First-principles data

Calculations on HfSnS3Se (Cm) with PBE+D3(BJ) yield a mean atomic volume of 23.1 A^3/atom.

With PBEsol, we obtain for Se4 Si1 Sn1 (C2, monoclinic) a calculated Eg of 0.95 eV.

Calculations on ellisite (Tl3AsS3) with r2SCAN yield a me* of 0.43 m₀.

With r2SCAN, we obtain for Ge1 H2 O4 Pb1 (I-42d, tetragonal) a mean atomic volume of 11.7 A^3/atom.

Calculations on Ga1 In1 N2 (P-4m2, tetragonal) (uniaxial strain ∥ [110]: +3%) with PBEsol yield a mean strain normal to the load axis of -1.092 %.

In the lab, NaS (P63/mmc) at ambient pressure shows a highest zone-centre phonon of 450 cm⁻¹ (powder, Raman). With PET-OMAD-S (machine-learned potential), we obtain for alpha-sodium disulfide (under 0.5 GPa pressure) (remark: without LO-TO splitting) a top zone-centre optical mode of 466 cm⁻¹.

Calculations on Cd1 Hg1 Mg1 S3 (P3m1, trigonal) with LDA yield an elastic tensor component C13 of 48.76 GPa, an elastic tensor component C33 of 94.75 GPa, an elastic tensor component C44 of 13.73 GPa, a Poisson's ratio νH in the Hill approximation of 0.388, a polycrystalline longitudinal sound velocity of 4.148 km s⁻¹ and a vt (polycrystal) of 1.776 km s⁻¹.

With HSEsol, we obtain for a sheet of P2Se3 an E_vac − E_VBM of 5.98 eV.